DFT (PBEsol) gives TaNbN2 (space group Pmm2) (+4.5% shear strain between [100] and [001]) a density of electronic states g(E) within roughly 0.2 eV on either side of the Fermi level of 0.073 states/eV per atom, an E_strain of 16.58 meV/atom and a shear component of the stress tensor of 11.04 GPa.

DFT-LDA predicts that wurtzite AlAs (space group P63mc) (+1.5% biaxial strain in the (0001) plane) has an E_strain of 5.003 meV/atom and an average in-plane stress (tensile positive) of 2.397 GPa.

PET-MAD-S 1.6 (machine-learned potential) gives ZrSiC2 (space group R3m, no. 160) a formation enthalpy of 0.0 eV atom⁻¹.

r2SCAN meta-GGA gives ferroelectric LiTaO3 a theoretical minimum direct band gap of 4.381 eV. As measured, LiTaO3 (R3c) has a smallest direct gap of 4.9 eV (298 K).

LDA (VWN) gives ZrTi3Si3Ge (space group Pm, no. 6) (-2.4% biaxial strain in the (001) plane) a density of electronic states g(E) within roughly 0.2 eV on either side of the Fermi level of 0.332 states/eV per atom.

optB88-vdW predicts that Nb2AsP (space group Imm2, no. 44) (+3% uniaxial strain along [010]) has an atomic volume of 17 A^3/atom.

PET-OMat-S (machine-learned potential) predicts that SiC (space group P63mc) (-0.5% biaxial strain in the (0001) plane) has an atomic volume of 10 A^3/atom. When unstrained SiC (R3m) is measured, the volume is 10.36 Å³/atom (diffraction).

WC predicts that BVSi2 (space group R3m) (at 8 GPa) has a theoretical VBM–CBM gap of 0.0 eV.

DFT (PBE) predicts that LiH (space group P63/mmc) has a theoretical minimum direct band gap of 3.070 eV.

SevenNet-l3i5 (machine-learned potential) gives WMoO6 (space group P4/nmm, no. 129) (-0.5% biaxial strain in the (001) plane) an E_strain of 0.855 meV/atom and an average in-plane stress (tensile positive) of -1.868 GPa.

r2SCAN meta-GGA predicts that stannite Cu2HgGeS4 (space group I-42m) (+2.25% biaxial strain in the (001) plane) (remark: without LO-TO splitting) has a highest-frequency Γ mode without LO–TO splitting of 362 cm⁻¹.

MEAM (force field) gives wurtzite AlN (-1% uniaxial strain along [0001]) an E_strain of 0.772 meV/atom and a uniaxial stress (+ tensile, − compressive) of -2.330 GPa.

DFT (PBEsol) gives SnSi9 (space group I-4m2, no. 119) (+1% uniaxial strain along [001]) an average strain perpendicular to the loading direction of -0.284 %.

PBE0@PBE predicts that Na2ZrMoO6 (space group R3, no. 146) has a theoretical VBM–CBM gap of 4.5 eV.

revPBE predicts that Ge3C (space group P-4m2, no. 115) has an atomic volume of 18 A^3/atom.

DFT (PBEsol) gives In2GaSb3 (space group P3m1) (-3% uniaxial strain along [0001], other dimensions held) a mean nearest-neighbour distance of 2.706 Å, a min. In–1NN distance of 2.768 Å and a d_max from In to its first coordination shell of 2.778 Å.

DFT (PBEsol) predicts that Bi3TiAl2O9 (space group P4/mmm) (at 4 GPa) has a density of electronic states g(E) within roughly 0.4 eV on either side of the Fermi level of 0.181 states/eV per atom.

rSCAN predicts that Sc2AlGaO6 (space group Cm, no. 8) (+2.4% biaxial strain in the (010) plane, other dimensions held) has an effective mass of electrons of 0.56 m₀.

SevenNet-l3i5 (machine-learned potential) gives Sc5InN6 (space group C2/m) (+1% biaxial strain in the (001) plane) an E_strain of 2.651 meV/atom and an average in-plane stress (tensile positive) of 3.521 GPa.

PW91 predicts that WS2 (space group P2_1/c, no. 14) has a density of electronic states g(E) within roughly 0.4 eV on either side of the Fermi level of 0.260 states/eV per atom.

r2SCAN meta-GGA gives In2GaAl2P5 (space group R3m, no. 160) (+1.2% uniaxial strain along [1-100]) a static dielectric constant ε_0 of 11.

PET-MAD-S 1.6 (machine-learned potential) gives Ru3AuAlB7 (space group Pm, no. 6) (-2% biaxial strain in the (001) plane) an E_strain of 7.085 meV/atom and an average in-plane stress (tensile positive) of -7.176 GPa.

r2SCAN+rVV10 predicts that MnZnS2 (space group Cm, no. 8) (+1% biaxial strain in the (001) plane) has a magnetic moment per atom of 0.0 Bohr magnetons per atom.

DFT (PBEsol) gives Al2TaNbO8 (space group Cm, no. 8) (+2.4% biaxial strain in the (001) plane) a unit-cell edge length a of 12.45 Å, a b lattice parameter of 3.865 Å, a lattice parameter c of 6.390 Å, a calculated density of 5.181 g/cm^3, a mean nearest-neighbour distance of 1.876 Å and a min. Ta–1NN distance of 1.811 Å.